DFT results

tetragonal copper(I) sulfide / HSE / computed energy band gap 1.78 eV [measured: Cu2S (phase not stated): band gap 1.2 eV (0 K)]
magnesium (space group Pm-3n, cubic) / r2SCAN+rVV10 / computed energy band gap 0.00 eV [measured: Mg (phase not stated): band gap 0 eV (a metal, no gap)]
Li$_{7}$AgCo$_{8}$C$_{32}$O$_{32}$ (space group R3m, rhombohedral) / DD-r2SCANH with spin-orbit coupling / computed energy band gap 6.26 eV
Sr2InMoO5N (space group Cmc21) / HSE / computed energy band gap 3.16 eV
MgCd$_{4}$O$_{5}$ (space group R-3m, rhombohedral) / HSE / computed energy band gap 1.26 eV
Tl$_{2}$YSb$_{4}$O$_{12}$Cl (space group R-3, rhombohedral) / HSE / computed energy band gap 2.24 eV
Ag$_{16}$Cd$_{8}$RuSi$_{7}$Se$_{24}$S$_{8}$ (space group Cm, monoclinic) / HSEsol / computed energy band gap 1.16 eV
Cd$_{4}$(SH)S$_{3}$Cl (space group P2$_{1}$/m, monoclinic) / HSE06+D3 / computed energy band gap 2.64 eV
IrOsSbTeSeS (space group P2$_{1}$, monoclinic) / HSE / computed energy band gap 0.97 eV
AlRhBr$_{2}$Cl$_{4}$ (space group C2/c, monoclinic) / HSE / computed energy band gap 3.21 eV
strontium nickelate (space group C2/m, monoclinic) / r2SCAN+U / computed energy band gap 0.08 eV
antimony trioxide (space group Pnma, orthorhombic) / HSE06+D3 / computed energy band gap 3.85 eV [measured: Sb2O3 (phase not stated): band gap 4.2 eV]
potassium metavanadate (space group Pbcn, orthorhombic) / HSE / computed energy band gap 4.77 eV [measured: KVO3 (Pbcm): band gap 3.1 eV (powder, 295 K, diffuse reflectance)]
InNbF$_{8}$ (space group P-1, triclinic) / G0W0 with spin-orbit coupling / computed energy band gap 9.22 eV
Cs$_{3}$ErAs$_{2}$ (space group Ia-3, cubic) / HSE (remark: 4f levels left out) / computed energy band gap 1.86 eV
Pm2Y2O5Se (space group P-3m1) / HSE (remark: 4f levels left out) / computed energy band gap 3.19 eV
La$_{2}$Gd$_{4}$O$_{9}$ (space group C2/m, monoclinic) / HSE / computed energy band gap 5.19 eV
Pb$_{3}$LaRhTi$_{3}$O$_{12}$ (space group R3, rhombohedral) / HSE / computed energy band gap 3.03 eV
Ca$_{3}$Cu$_{12}$BeO$_{16}$ (space group Fmm2, orthorhombic) / HSE / computed energy band gap 2.25 eV
BiCu2SbS4 (space group P21/m) / HSE / computed energy band gap 1.24 eV
AgB$_{3}$O$_{5}$ (space group P-62c, hexagonal) / r²SCAN / computed energy band gap 3.01 eV
LiLaMo6Se6S2 (space group P1) / DD-RSH-CAM with spin-orbit coupling / computed energy band gap 1.31 eV
MgMoN2 (space group R3m) / HSE / computed energy band gap 1.36 eV
gallium arsenate (space group C222$_{1}$, orthorhombic) / HSE / computed energy band gap 5.41 eV